Computed values

TM run on MgAu2Ga (P4/mmm) finished: atomic volume = 17 Å³/atom [experiment: MgAu2Ga (P63/mmc): volume 17.91 Å³/atom (297 K, diffraction)]
DFT-HSE06 run on InGa3PSb2As (Pmm2), -3% uniaxial strain along [001] finished: lowest zone-center optical phonon frequency (negative if imaginary) = 59.12 cm^-1
PET-OMAD-S (machine-learned potential) run on MgBeSe2 (Cm) finished: B0 = 59 GPa
DFT (LDA) run on K6O2Se (P-31m) finished: E_f = -1.2 eV atom⁻¹
AM05 run on Cs2MoOBr5 (I4mm), under biaxial strain of -1.5% in the (001) plane finished: highest spin magnetic moment among all atomic sites = 0.823 Bohr magnetons, strain energy = 0.730 meV per atom, mean in-plane normal stress in the tension-positive convention = -0.234 GPa
DFT (LDA) run on RhPt2Zn (Cmmm), under biaxial strain of -3% in the (001) plane (remark: without LO-TO splitting) finished: highest-frequency Γ mode without LO–TO splitting = 265 cm^-1
DFT-HSE06 run on wurtzite BeSe (P63mc), under biaxial strain of -1.5% in the (11-20) plane finished: calculated minimum direct energy gap = 4.875 eV [experiment: unstrained BeSe (zincblende, F-43m): smallest direct gap 5.5 eV (direct gap at zone centre)]
DFT-PBEsol run on BaCd2AuZn (I4mm) finished: atomic volume = 24 Å³/atom
DFT-HSE06 run on Ag4Au2TaNbS8 (P-4m2) finished: calculated minimum direct energy gap = 2.404 eV
r²SCAN+D3(BJ) run on In2Al4Se5S (Cm) finished: mass density = 4.046 g/cm³, average nearest-neighbor distance = 2.439 Å, unit-cell edge length a = 17.32 Å, lattice constant b = 3.772 Å, unit cell dimension c = 9.923 Å, β angle of the conventional unit cell = 104.6 °
DFT-r2SCAN run on SrTiSi2O7 (Cmcm) finished: unit-cell edge length a = 5.351 Å, lattice constant b = 14.46 Å, unit cell dimension c = 7.083 Å, mass density = 3.680 g/cm³, average nearest-neighbor distance = 1.714 Å, distance from oxygen to the closest atom in its first coordination shell = 1.589 Å
DFT-r2SCAN run on LiC2Se2 (C2/m) finished: CBM effective mass = 0.53 m_e
DFT-r2SCAN run on Cd2OS (P3m1), at 1 GPa finished: lowest zone-center optical phonon frequency (negative if imaginary) = 39.78 cm^-1
HSE06+BSE run on GaAl3N4 (P3m1) finished: 589 nm refractive index with excitonic contributions included = 2.229
DFT-r2SCAN run on SbGa2Al3As6 (P3m1) (remark: doubtful: the gap is so narrow that the bands may be crossed or inverted) finished: calculated band gap = 0.0 eV
optB88-vdW run on Au3TaSeTe3 (R3m) finished: atomic volume = 31 Å³/atom
DFT (LDA) run on Ba6In2ON (Fm-3m) finished: DOS within ~0.4 eV of EF = 0.853 states/eV per atom, GH = 18.26 GPa, E_VRH = 47.59 GPa, max. Γ phonon freq. (computed cell) = 315.4 cm^-1, Poisson's ratio (Hill) = 0.303, longitudinal sound velocity vl (polycrystalline) = 3.367 km s⁻¹
DFT-PBEsol run on Mn3SnAs (P-4m2) finished: net magnetic moment μ = 0.0 μ_B/atom
MACE-MPA-0 (machine-learned potential) run on KTbS2 (R-3m) finished: atomic volume = 26 Å³/atom [experiment: volume 25.94 Å³/atom (295 K, diffraction)]
DFT-HSE06 run on Al3BN2P2 (P-4m2), under biaxial strain of +2.4% in the (001) plane finished: unit-cell edge length a = 3.397 Å, unit cell dimension c = 9.071 Å, mass density = 2.882 g/cm³, average nearest-neighbor distance = 1.972 Å, distance from aluminum to the closest atom in its first coordination shell = 1.937 Å, maximum distance from Al to its first-shell neighbors = 1.959 Å
SCAN run on YZr2Rh (P4mm) finished: atomic volume = 22 Å³/atom
MACE-MPA-0 (machine-learned potential) run on Zr4TiNb3Ge4 (I-42m) finished: E_f = -0.7 eV atom⁻¹
DFT (LDA) run on InGaS3 (Cmc21), -3% [100] uniaxial strain finished: strain energy = 6.436 meV per atom, σ_uniaxial (tensile > 0) = -3.262 GPa
HSE12 run on Nb6CN2 (P312) finished: DOS within ~0.2 eV of EF = 0.233 states/eV per atom, GH = 154.9 GPa, E_VRH = 393.9 GPa, C11 = 495.9 GPa, C12 = 176.1 GPa, C13 = 182.2 GPa